Formula & Symmetry & System & Functional & Result & experimental value \\
\hline
perovskite YTiO$_3$ & - & - & r²SCAN+D3 & energy of formation -3.58 eV/atom & - \\
C15 ZrFe$_2$ & - & - & PBE & bulk modulus 152 GPa & bulk modulus = 148.2 GPa \\
brucite (Mg(OH)$_2$) & - & - & r²SCAN+D3 & elastic constant C33 81.4 GPa; elastic constant C44 32.1 GPa; elastic constant C66 64.2 GPa & C33 = 46.3 GPa (brucite, trigonal, single crystal, 300 K, Brillouin scattering), C44 = 21.7 GPa (brucite, trigonal, single crystal, 300 K, Brillouin scattering) \\
Heusler Ni$_2$TiIn & - & - & rev-vdW-DF2 & lattice constant a 6.084 Å & a = 6.098 Å (X-ray diffraction) \\
ZrAu2 & I4/mmm & - & MS2 & spin moment of Zr 0.11 μB & - \\
EuIrGe3 & I4mm & - & r²SCAN0 & volume 19.6 Å³/atom & - \\
zinc-blende BeSe & - & - & HSEsol & energy of formation -0.96 eV/atom & - \\
B1 PrAs & - & - & revPBE & lattice constant a 6.128 Å & a = 6 Å (NaCl type (B1)) \\
antifluorite K2O & Fm-3m & - & HSE06 & volume 21.8 Å³/atom & volume = 22.22 Å³/atom (diffraction) \\
rhombohedral B$_4$C & - & based on the r2SCAN crystal structure & G0W0@HSE06 & calculated least direct gap 2.88 eV & band gap = 2.0 eV (icosahedral) \\
hexagonal B4 W1 & #194 & - & HSEsol & energy of formation -0.26 eV/atom & - \\
Ni3Ti-type HfPd$_3$ & - & - & SCAN & lattice constant a 5.586 Å; lattice constant c 9.167 Å & a = 5.593, c = 9.193 Å (D0_24) \\
cubic Bi4 O12 Si3 & #220 & - & vdW-DF2 & energy of formation -2.19 eV/atom & - \\
orthorhombic Dy1 Fe1 O3 & #62 & - & HSE06 & energy of formation -2.77 eV/atom & formation enthalpy = -1379 kJ/mol (compiled experimental thermochemistry) \\
eskolaite (Cr$_2$O$_3$) & - & - & r²SCAN+U, at 300 K with vibrations & volume 9.8 Å³/atom & volume = 9.65 Å³/atom (diffraction) \\
wolframite-type MgWO4 & P2/c & - & PBE, under hydrostatic pressure & bulk modulus 131 GPa & bulk modulus = 160 GPa (wolframite, powder, high-pressure x-ray diffraction) \\
Zr5Ge3 & P63/mcm & - & LDA & energy of formation -0.88 eV/atom & - \\
Tm$_2$CdS$_4$ thiospinel & - & - & PBE & lattice constant a 11.183 Å & a = 11.085 Å (experimental value from ICSD) \\
BaHo2CuO5 & Pnma & - & BLYP & electronic permittivity 6.23 & - \\
chalcopyrite CuGaSe$_2$ & - & - & r²SCANh & isotropic shear modulus 32.7 GPa; isotropic Young's modulus 85.1 GPa; isotropic Poisson's ratio 0.299; elastic constant C11 97.6 GPa; elastic constant C12 56.1 GPa; elastic constant C13 57.6 GPa & - \\
phase II CsNO$_3$ & - & - & PBE & energy of formation -1.01 eV/atom & formation enthalpy = -506 kJ/mol (298 K) \\
cubic B6 La1 & #221 & - & PBE0 & isotropic shear modulus 132 GPa; isotropic Young's modulus 320 GPa; isotropic Poisson's ratio 0.210; elastic constant C11 496 GPa; elastic constant C12 27.2 GPa; elastic constant C13 27.2 GPa & Young's modulus = 479 GPa (CaB6 type), Poisson's ratio = 0.2, C11 = 453.3 GPa (single crystal, 300 K, sound velocity), C12 = 18 GPa (single crystal, 200 K, ultrasonic) \\
lime (CaO) & - & based on the r2SCAN crystal structure & RPA & bulk modulus 117 GPa & bulk modulus = 111 GPa (halite, static compression) \\
monoclinic KYbW$_2$O$_8$ & - & - & r²SCAN0 & spin moment of Yb 1.00 μB & - \\
K3Cr2P3S12 & P21/c & - & r²SCAN+D4 & lattice constant a 9.742 Å; lattice constant b 12.058 Å; lattice constant c 19.324 Å; cell angle β 113.72 degrees & - \\
alpha-BiB$_3$O$_6$ & - & - & revPBE+D3 & static permittivity 9.6 & static permittivity = 13.8 (α, single crystal, 298 K, component eps33, constant stress) \\
GdMnO3 & Pnma & - & rev-vdW-DF2 & spin moment of Gd 6.77 μB; spin moment of Mn 3.23 μB & - \\
hexagonal Mn1 O3 Y1 & #185 & - & HSE06 & net moment 0.27 μB/atom & Mn1 O3 Y1 (hexagonal, P63cm): saturation moment per atom = 0.04 μB (in a saturating field, average per Mn over oxygen-deficient strained film on Al2O3 with coexisting ferromagnetic and antiferromagnetic regions, SQUID magnetometry) \\
zircon-type YVO$_4$ & - & - & r²SCAN, harmonic & highest phonon at Γ with LO-TO splitting 968 cm⁻¹ & - \\
orthorhombic Cu1 Mg2 & #70 & - & LAK & volume 18.1 Å³/atom & volume = 18.22 Å³/atom (diffraction) \\
TaNi3 & P21/m & - & vdW-DF3-opt2 & energy of formation -0.39 eV/atom & - \\
monoclinic O11 Pr2 Te4 & #15 & - & r²SCANh & energy of formation -1.94 eV/atom & - \\